Calculated properties

PAsO₄, F-for-O substitution (site 1 of 3) in a sheet, substitution level 1/16
functional: DFT (PBE)
remark: doubtful
cell parameter along the b axis: 7.931 angstrom

orthorhombic SiSe₂ (Ibam)
functional: r²SCAN+D3(BJ)
remark: doubtful
cell parameter along the b axis: 9.669 angstrom
observed: a = 5.76, b = 6.03, c = 9.76 Å (diffraction, on the paper's own axes)

H₄CoO₂Cl₂ (C2/m)
functional: r2SCAN meta-GGA
cell parameter along the b axis: 8.370 angstrom
observed: a = 7.315, b = 8.544, c = 3.581 Å (electron diffraction, on the paper's own axes)

BaHfGe2Cl (Cc), Sn substituting for Ge (4-fold site), 25% Sn
functional: DFT (PBEsol)
cell parameter along the b axis: 5.437 angstrom
lattice parameter c: 6.185 angstrom
average distance from the dopant site to its 4 nearest neighbors: 2.839 angstrom
volume change per atom: 3.491 %

ordered Ge₀.₄Si₀.₆ (Cm), P-for-Si substitution (site 4 of 6), substitution level 1/18
functional: r2SCAN meta-GGA
cell parameter along the b axis: 3.914 angstrom
lattice parameter c: 9.519 angstrom
average distance from the dopant site to its 4 nearest neighbors: 2.368 angstrom
volume change per atom: -0.608 %

SnSiO4 (P21)
functional: DFT (PBE)
remark: doubtful
cell parameter along the b axis: 4.845 angstrom

AuCuO (Cmme), Hg substituting for Cu, 1 in 8
functional: DFT (PBEsol)
cell parameter along the b axis: 6.346 angstrom
lattice parameter c: 4.511 angstrom

Hg₂CdTe₃ (C2)
functional: DFT (PBE)
remark: doubtful
cell parameter along the b axis: 4.833 angstrom

Se₅S (P1), Sb-for-Se substitution (site 2 of 5), 10% Sb-doped
functional: rev-vdW-DF2
cell parameter along the b axis: 6.475 angstrom
lattice parameter c: 6.528 angstrom
average distance from the dopant site to its 2 nearest neighbors: 2.712 angstrom
volume change per atom: 0.870 %

Ga5As2Sb3 (Cm), Si substituting for Sb (site 2 of 3), 1 in 9
functional: DFT (PBEsol)
cell parameter along the b axis: 4.186 angstrom
volume change per atom: -2.092 %

RbTlBi₂O₄ (C2)
functional: DFT (PBE)
remark: doubtful
cell parameter along the b axis: 9.577 angstrom

YLuTa₂O₈ (P2)
functional: DFT (PBE)
remark: doubtful
cell parameter along the b axis: 5.582 angstrom
avg. distance from Y to its 8 NNs: 2.406 angstrom